DFT results

monoclinic Sn₃PbGe₄Si₄ (Cm) by GGA-PBEsol -> density of states within about 0.4 eV of the Fermi energy 0.068 states/eV per atom
cubic CsRbPtI₆ (F4̄3m) by revTPSS -> calculated minimum direct band gap 0.707 eV
hexagonal MoNbN₂ (P6̄m2) by PET-OMAD-S (machine-learned potential) -> softest optical mode frequency at q = 0 (negative if unstable) 175.8 cm⁻¹
PdCo (R-3m) by optB86b-vdW (remark: not the ground state) -> total magnetic moment per atom 0.0 Bohr magnetons per atom; vs experiment: PdCo (Fm-3m): saturation moment per atom 1.16 μB (extrapolated to 0 K and infinite field, magnetic induction)
tetragonal PbTi₂SnO₆ (P4/mmm), P = 6 GPa by TPSS -> directionally averaged hole effective mass (harmonic mean) 0.369 m0
NbS2 (P63/mmc), on the lattice of NbSe2 by rVV10 -> bulk elastic modulus 21 GPa; vs experiment: NbS2 (3-layer polytype, R3m): bulk modulus 57 GPa (powder X-ray diffraction in a diamond anvil cell to 14 GPa)
EuZn2Ge2 (P4/nmm), +4.5% biaxial strain in the (110) plane by GGA-PBEsol -> max. atomic spin moment ms 6.564 μ_B, strain energy 29.65 meV atom⁻¹, mean in-plane normal stress in the tension-positive convention 5.263 GPa
o-HfO₂ (Pca2₁) by GGA-PBE (remark: doubtful: it includes the strain energy of another functional's geometry) -> ΔE vs. fluorite phase -54.78 meV atom⁻¹
monoclinic CrVTe₄ (P2/m), strained +5.4% in shear between [010] and [001] by LDA -> density of states within about 0.2 eV of the Fermi energy 0.772 states/eV per atom, spin polarization near EF 65.77 %, max. atomic spin moment ms 2.552 μ_B
wurtzite BeTe (P63mc) by SevenNet-0 (machine-learned potential) -> stiffness matrix element C44 15.17 GPa
tetragonal Ta₃Cr₃N₄ (P4mm) by GGA-PBE (remark: doubtful) -> average volume per atom 11 Å³ per atom
AgAuBi2 (Immm) by GGA-PBE -> density of states within about 0.2 eV of the Fermi energy 0.468 states/eV per atom, Fermi-surface average of vF 7.529 10⁵ m/s
PtS2 (P-3m1) by LDA -> average volume per atom 16 Å³ per atom; vs experiment: volume 18.26 Å³/atom (diffraction)
TiO₂-II (Pbcn) by r²SCAN -> calculated minimum direct band gap 3.072 eV; vs experiment: TiO2 (anatase, I41/amd): smallest direct gap 3.98 eV (experiment quoted from earlier work)
trigonal Ta₂Cr₃CN₄ (P3m1) by GGA-PBEsol -> density of states within about 0.2 eV of the Fermi energy 0.533 states/eV per atom, spin polarization near EF 15.74 %, max. atomic spin moment ms 0.344 μ_B
cubic Laves phase YIr₂, -0.5% biaxial strain parallel to (001) by GGA-PBE -> density of states within about 0.2 eV of the Fermi energy 0.602 states/eV per atom
orthorhombic Ta₄Si₃Ge (Pmmm) by PET-OMat-S (machine-learned potential) -> softest optical mode frequency at q = 0 (negative if unstable) -97.78 cm⁻¹
cubic YScAuGa (P4̄3m) by GGA-PBEsol (remark: doubtful) -> total-energy difference E − E(ordered F4̄3m) -11.16 meV atom⁻¹
layered perovskite Li₂SrTa₂O₇ (I4/mmm), lattice fixed to that of Li₂CaTa₂O₇ by GGA-PBEsol -> calculated E_gap 2.1 eV; vs experiment: unstrained Li2SrTa2O7 (I4/mmm): band gap 3.9 eV (powder, diffuse reflectance)
Zr3CN (R3c), +1% biaxial strain in the (10-10) plane by PET-OMAD-S (machine-learned potential) -> average volume per atom 15 Å³ per atom
tetragonal Mo (I4/mmm) by LDA -> average volume per atom 15 Å³ per atom; vs experiment: Mo (Im-3m): volume 15.59 Å³/atom (diffraction)
orthorhombic InAuO (Cmme) by GGA-PBEsol -> cell parameter a 6.201 Å, b-axis length 8.485 Å, lattice constant c 4.494 Å, crystallographic density Dx 9.208 g cm⁻³, mean distance to the closest neighbouring atom 2.119 Å
hexagonal CoAg₃ (P6̄m2) by MACE-MPA-0 (machine-learned potential) -> formation energy 0.3 eV atom⁻¹
tetragonal InNaO (P4/mmm) by WC (remark: doubtful: it includes the strain energy of another functional's geometry) -> formation energy -1.0 eV atom⁻¹